First-principles data

Crystal  Symmetry  Case  Functional  Remark  Result  experiment
WRb2ClI3Br2  No. 8  -  DFT (PBEsol)  -  compression modulus 12 GPa  -
calcite-type AlBO3  -  -  r2SCAN meta-GGA  -  lattice constant a 4.465 angstrom; unit-cell edge length c 13.73 angstrom  a = 4.464, c = 13.745 Å (diffraction)
Ti2LaKO6  No. 44  Ba_La, substituted fraction x = 1/4  HSE06 hybrid DFT  -  calculated occupied-unoccupied gap 0.000 eV  -
TiTaSi2(11-20) slab  No. 166  5.4 Å thick film  DFT (PBEsol)  -  DOS within ~0.2 eV of EF 0.932 states/eV per atom  -
CuTa2O6  Imm2  (100) surface, 8.5 Å film  HSEsol  -  calculated electronic band gap 2.77 eV  bulk CuTa2O6 (phase not stated): band gap 2.4 eV
CaMg2S3  Immm  -  DFT-LDA  doubtful  electron effective mass m* 0.45 m_e  -
RhHfAs  No. 62  -  DFT (PBEsol)  -  DOS within ~0.4 eV of EF 0.261 states/eV per atom  -
Ni5Ta(1 0 0) slab  No. 65  7.2 Å thick film  r2SCAN meta-GGA  -  DOS within ~0.2 eV of EF 0.865 states/eV per atom  -
AgMg2BaGe  No. 107  Zn_Ge, substituted fraction x = 1/5  r2SCAN meta-GGA  -  DOS within ~0.4 eV of EF 0.477 states/eV per atom  -
In8Mg4Ba  No. 12  neutral N_i, 26-atom supercell, referenced to the pure elements  DFT (PBEsol)  -  energy of formation 0.29 eV  -
Zn3CdSe2Te2(11-20) slab  No. 156  4.2 Å thick film  DFT (PBEsol)  -  electron affinity χ 3.23 eV  -
Cu3AgSr2P4  No. 115  neutral v_Cu (5-fold site), 30-atom supercell, referenced to the pure elements  HSE06 hybrid DFT  doubtful: it includes the strain energy of another functional's geometry  energy of formation 1.20 eV  -
AlY3O6  No. 148  neutral Li_i, 40-atom host supercell  TM  doubtful  net spin magnetisation per cell 0.393 μB; largest local magnetic moment (spin contribution) 0.025 μB  -
AuCu3-type Al3U  -  -  r2SCAN meta-GGA  not the ground state  DOS within ~0.4 eV of EF 0.736 states/eV per atom; spin polarization P close to the Fermi level 42.68 %; largest local magnetic moment (spin contribution) 2.260 μB  -
RbNa2AsCl6  R-3  -  SevenNet-l3i5+D3(BJ) (machine-learned potential)  -  single-crystal elastic constant C44 5.80 GPa; highest Γ-point phonon frequency of the simulation cell 260.7 cm⁻¹; Poisson's ratio νH in the Hill approximation 0.282; longitudinal sound velocity vl (polycrystalline) 3.206 km/s; transverse wave speed cT in a polycrystalline solid 1.766 km/s; ΘD (elastic) 188.4 K  -
AsSeCl  No. 156  2D sheet, 1 ML  DFT-LDA  doubtful  ionisation energy 5.71 eV  -
InZrHf2C  No. 123  neutral H_i, 30-atom supercell, referenced to the pure elements  r2SCAN meta-GGA  -  energy of formation -0.14 eV  -
Al3Co2Rh(1 1 0) slab  No. 123  8.2 Å thick film  DFT (PBEsol)  -  work function 4.97 eV  -
Ni2VGe  -  thin (010)-oriented layer, thickness: approx. 8 Å, indexing: ordered cell, substitution: Pt for outermost Ni  DFT (PBEsol)  -  DOS within ~0.2 eV of EF 0.745 states/eV per atom  -
Ir4Fe3Cr  No. 139  -  DFT-LDA  doubtful  calculated electronic band gap 0.00 eV  -
Co5Cr(0 1 0) slab  No. 38  3.7 Å thick film  DFT (PBEsol)  doubtful  surface energy per unit area 3.17 J m⁻²  -
Mn3Co7Pt2  Pm  Ni substituting for Co (site 2 of 4), 1 in 14  HSE06 hybrid DFT  doubtful: the cell isn't fully relaxed  energy of substitution 0.13 eV  -
SnAg5  No. 155  Pb_Sn, with 25% lead  r2SCAN meta-GGA  -  lattice constant a 5.134 angstrom; unit-cell edge length c 14.53 angstrom; doped-site bond distance d_avg, averaged over the 12 nearest neighbours 3.000 angstrom; relative change in volume per atom 1.067 %  -
Fr2NaAsBr6  Fm-3m  (110) surface, 7.8 Å film  DFT (PBEsol)  -  calculated electronic band gap 2.87 eV  -